{"formula": "Cu₂CN₂", "sg": "I4/mmm", "case": "ε_biax = -1.5% in the (100) plane", "xc": "PBEsol", "lattice parameter c [Å]": 9.199, "density [g/cm3]": 4.718, "mean distance to the closest neighbouring atom [Å]": 1.573, "minimum first-shell coordination distance d_min of N [Å]": 1.241, "maximum first-shell N–neighbour separation r_max [Å]": 1.241, "(100) out-of-plane strain [%]": 1.929}
{"formula": "GaBN₂", "sg": "P6̄m2", "xc": "r2SCAN+rVV10", "remark": "doubtful: two programs disagree under rev-vdW-DF2", "lattice parameter c [Å]": 6.749}
{"formula": "yttrium orthoscandate", "sg": "P6₃/mmc", "case": "ε_biax = -1.2% in the (101̄0) plane", "xc": "PBE", "lattice parameter c [Å]": 12.21, "density [g/cm3]": 4.471, "mean distance to the closest neighbouring atom [Å]": 2.100, "minimum first-shell coordination distance d_min of O [Å]": 2.051, "maximum first-shell O–neighbour separation r_max [Å]": 2.308, "(101̄0) out-of-plane strain [%]": 1.104, "measured": "unstrained YScO3 (perovskite, Pnma): density = 4.931 g/cm³ (from unit-cell volume)"}
{"formula": "Li2TaNbO6", "sg": "R-3", "case": "-3% biaxial strain in the (11-20) plane", "xc": "PBE", "lattice parameter c [Å]": 13.44, "density [g/cm3]": 6.131, "mean distance to the closest neighbouring atom [Å]": 1.950, "minimum first-shell coordination distance d_min of Ta [Å]": 1.969, "maximum first-shell Ta–neighbour separation r_max [Å]": 1.995, "(112̄0) out-of-plane strain [%]": 1.744}
{"formula": "8H-ZnS", "sg": "P63mc", "case": "-1% biaxial strain in the (10-10) plane", "xc": "PBEsol", "lattice parameter c [Å]": 24.53, "density [g/cm3]": 4.254, "mean distance to the closest neighbouring atom [Å]": 2.309, "minimum first-shell coordination distance d_min of S [Å]": 2.308, "maximum first-shell S–neighbour separation r_max [Å]": 2.317, "(101̄0) out-of-plane strain [%]": 0.887, "measured": "unstrained ZnS (8H, P63mc): a = 3.82, c = 24.96 Å; unstrained ZnS (phase not stated): density = 4.09 g/cm³ (300 K)"}
{"formula": "MnAs₂O₆", "sg": "P3̄1m", "case": "uniaxial strain ∥ [112̄0]: -2.4%", "xc": "PBE", "lattice parameter c [Å]": 4.765, "density [g/cm3]": 5.148, "mean distance to the closest neighbouring atom [Å]": 1.891, "minimum first-shell coordination distance d_min of As [Å]": 1.847, "maximum first-shell As–neighbour separation r_max [Å]": 1.872, "avg. transverse strain ε_T [%]": 0.771, "measured": "unstrained MnAs2O6 (P-31m): a = 4.796, c = 4.692 Å (neutron powder diffraction)"}
{"formula": "Sc2In", "sg": "P63/mmc", "case": "-3.6% biaxial strain in the (10-10) plane", "xc": "r2SCAN", "lattice parameter c [Å]": 6.062, "density [g/cm3]": 5.129, "mean distance to the closest neighbouring atom [Å]": 2.932, "minimum first-shell coordination distance d_min of In [Å]": 2.882, "maximum first-shell In–neighbour separation r_max [Å]": 3.423, "(101̄0) out-of-plane strain [%]": 2.910, "measured": "unstrained Sc2In (P63/mmc): a = 5.05, c = 6.3 Å (powder)"}
{"formula": "PdNi", "sg": "P6̄m2", "case": "ε_biax = +1.5% in the (101̄0) plane", "xc": "PBE", "lattice parameter c [Å]": 4.293, "density [g/cm3]": 10.08, "mean distance to the closest neighbouring atom [Å]": 2.651, "minimum first-shell coordination distance d_min of Ni [Å]": 2.651, "maximum first-shell Ni–neighbour separation r_max [Å]": 2.746, "(101̄0) out-of-plane strain [%]": -1.571}